Calculated properties

Within PET-OMAD-S (machine-learned potential), ordered Ge0.5Si2.5C (space group Pmm2) ((001)-plane biaxial strain: -0.5%) is found to have a volume per atom of 15 Å³/atom.
AlBNSb (space group P3m1) was studied in rev-vdW-DF2, where its volume per atom equals 17 Å³/atom.
Within PBEsol+U, RbCuO (space group I4/mmm) is found to have a volume per atom of 21 Å³/atom. In experiments on it, the volume is 22.04 Å³/atom (diffraction).
Ta2Nb3C5 (space group C2/m) was studied in PBEsol, where its volume per atom equals 11 Å³/atom.
Sb2Te (space group Cmce) (6 GPa) was studied in PBEsol, where its volume per atom equals 26 Å³/atom.
Within LDA, rock-salt PbTe (space group Fm-3m) (+1.6% biaxial strain in the (111) plane) is found to have a volume per atom of 33 Å³/atom. In the lab, unstrained PbTe (Fm-3m) shows a volume of 33.60 Å³/atom (diffraction).
Pb3Sn2Si3 (space group Cm) was studied in PBEsol, where its volume per atom equals 30 Å³/atom.
ordered Ta0.8Nb0.2N (space group Amm2) ((001)-plane biaxial strain: -3%) was studied in PBE, where its volume per atom equals 10 Å³/atom.
Within PET-OMAD-S+D3(BJ) (machine-learned potential), Cd2Mg2SeTe3 (space group Fmm2) is found to have a volume per atom of 31 Å³/atom.
Within r2SCAN, germanium carbide (space group P3m1) is found to have a volume per atom of 12 Å³/atom.
Within PET-OMAD-S (machine-learned potential), Ga3InPAs3 (space group Pmm2) (ε_[010] = -1.5%, uniaxial) is found to have a volume per atom of 23 Å³/atom.
Within PBE, MnAs2O6 (space group P-31m) (ε_[11-20] = -0.8%, uniaxial) is found to have a volume per atom of 11 Å³/atom.
Within PBE, Co3N4 (space group Fd-3m) is found to have a volume per atom of 9 Å³/atom.
Within PBE, fcc palladium is found to have a volume per atom of 15 Å³/atom. In experiments on it, the volume is 14.75 Å³/atom (diffraction).
Within PBEsol, ZnSiPSb (space group I212121) is found to have a volume per atom of 23 Å³/atom.
LaYO3 (space group P-3m1) was studied in MACE-MPA-0+D3(BJ) (machine-learned potential), where its volume per atom equals 15 Å³/atom.
Al2GaIn2Sb5 (space group Cm) was studied in PET-MAD-S 1.6 (machine-learned potential), where its volume per atom equals 31 Å³/atom.
Within rev-vdW-DF2, ZrH4 (space group Cmcm) is found to have a volume per atom of 10 Å³/atom.
TaBaO3 (space group Pm-3m) ((001)-plane biaxial strain: -1%) was studied in PBEsol, where its volume per atom equals 13 Å³/atom.
WZrSiN (space group R3m) was studied in LDA, where its volume per atom equals 14 Å³/atom.
Al4P2AsSb (space group Pmm2) (ε_[010] = -2%, uniaxial) was studied in SevenNet-l3i5 (machine-learned potential), where its volume per atom equals 23 Å³/atom.
MgCdZn2O4 (space group P3m1) (+0.75% biaxial strain in the (0001) plane) was studied in MACE-MPA-0 (machine-learned potential), where its volume per atom equals 13 Å³/atom.
SnGeSe4 (space group C2/m) (C2/m order) was studied in PBE+D3(BJ), where its volume per atom equals 24 Å³/atom.
Mn8Y3B6 (space group Fmmm) was studied in PBE, where its volume per atom equals 12 Å³/atom.